DFT results

At the r2SCAN+rVV10 level, TiPS$_{3}$ in R$\bar{3}$, No. 148 (+2% (0001) biaxial strain) shows a net magnetic moment μ of 0.2 μ_B/atom.
According to DFT-PBEsol, potassium niobium oxide in Pm$\bar{3}$m, No. 221 (+2% (001) biaxial strain) (remark: doubtful) has a softest optical mode frequency at q = 0 (negative if unstable) of -286.6 cm⁻¹.
At the DFT (LDA) level, LiNb2O5 in Pmmn (remark: doubtful: it includes the strain energy of another functional's geometry) shows an enthalpy of formation of -2.9 eV per atom.
At the CHGNet 0.3.0 (machine-learned potential) level, ScIn$_{2}$GaN$_{4}$ in P3m1, No. 156 (-2.4% (0001) biaxial strain) shows an elastic strain energy of 8.213 meV atom⁻¹ and a mean in-plane stress (negative in compression) of -3.845 GPa.
At the DFT-PBE level, InGa$_{2}$Al$_{3}$N$_{6}$ in P31m, No. 157 shows a softest optical mode frequency at q = 0 (negative if unstable) of 155.1 cm⁻¹, a mean electronic dielectric constant ε$_{∞}$ of 5.466, an orientationally averaged refractive index in the long-wavelength limit of 2.338 and a double refraction (n$_{e}$ − n$_{o}$) of 0.047.
At the SevenNet-0 (machine-learned potential) level, B$_{2}$NAs in P3m1, No. 156 (remark: doubtful: it includes the strain energy of another functional's geometry) shows an enthalpy of formation of 0.3 eV per atom.
At the DFT-PBE level, BaCu3Ga4 in P4/mmm (+1% biaxial strain in the (001) plane) shows an electronic DOS in a window of about ±0.2 eV centered on the Fermi energy of 0.452 states/eV per atom, an elastic strain energy of 0.989 meV atom⁻¹ and a mean in-plane stress (negative in compression) of 0.855 GPa.
At the DFT-PBE level, orthorhombic tridymite (silicon dioxide) in C222$_{1}$, No. 20 shows a lattice constant a of 5.034 Å, a b-axis lattice constant of 8.899 Å, a length of lattice vector c of 8.383 Å, a calculated density of 2.126 g cm⁻³, a ⟨d$_{NN}$⟩ of 1.621 Å and a minimum nearest-neighbour distance for Si of 1.616 Å. In experiments on it, a = 5.034, b = 8.755, c = 8.212 Å (diffraction, on the paper's own axes) and the density is 2.26 g/cm³ (α-tridymite, natural mineral).
According to DFT-PBE, KLi$_{2}$AuO$_{2}$ in I4mm, No. 107 (+1.5% strain along [110], no Poisson relaxation) has a ⟨d$_{NN}$⟩ of 2.129 Å, a min. O–1NN distance of 2.021 Å and a longest O–X distance (X = first-shell neighbor) of 2.317 Å.
At the DFT (LDA) level, manganese bromide in C2/m, No. 12 (shear strain of +1.5% between the [010] and [001] directions) shows a net magnetic moment μ of 0.0 μ_B/atom.
At the optB88-vdW level, TaNbCrN$_{3}$ in Imm2, No. 44 (remark: doubtful: it includes the strain energy of another functional's geometry) shows an enthalpy of formation of -1.1 eV per atom.
At the DFT (LDA) level, CdSiSe$_{2}$ in P$\bar{6}$m2, No. 187 shows an enthalpy of formation of -0.1 eV per atom.
According to DFT-PBE, wurtzite magnesium telluride (remark: without LO-TO splitting) has a highest-frequency Γ mode without LO–TO splitting of 254 cm⁻¹.
According to DFT-PBE, a 2D form of BiNbS$_{2}$Se$_{2}$ (ε$_{biax}$ = +4.5% in plane) (remark: doubtful) has an E$_{vac}$ − E$_{VBM}$ of 6.0 eV.
At the DFT-PBE level, HT-LCO (uniaxially strained by +1.5% along [0001]) (remark: without LO-TO splitting) shows a highest-frequency Γ mode without LO–TO splitting of 565 cm⁻¹. Measurements on unstrained LiCoO2 (rhombohedral layered, R-3m) find a highest zone-centre phonon of 595 cm⁻¹ (Raman spectroscopy).
According to MACE-MPA-0 (machine-learned potential), Rb$_{6}$GaAlO$_{6}$ in Cm, No. 8 (-1.2% (001) biaxial strain) has a cell volume per atom of 21 Å3/atom.